First-principles data

According to r²SCAN+rVV10 with HSE06 band edges, the P3$_1$21 Te(10$\bar{1}$0)/Pca2$_1$ PtGeSe(010) interface has a valence offset (film less substrate) of 0.371 eV and a conduction offset (film less substrate) of -0.115 eV.
According to r2SCAN, Mg2PN3 [Cmc21] has a calculated band gap of 4.29 eV. In experiments on it, the band gap is 5.0 eV (powder, diffuse reflectance).
At the r²SCAN+rVV10 level, Cmce Bi$_2$TeO$_6$(010) grown on Fm$\bar{3}$m NaCl(100) shows a work of separation of 0.659 J/m², a shortest distance across of 2.28 Å and an interface dipole of 1.58 eV.
At the r²SCAN+rVV10 with HSE06 band edges level, the P$\bar{3}$m1 MgI$_2$(0001)/Fm$\bar{3}$m PbS(111) interface shows a valence offset (film less substrate) of -2.89 eV and a conduction offset (film less substrate) of 0.801 eV.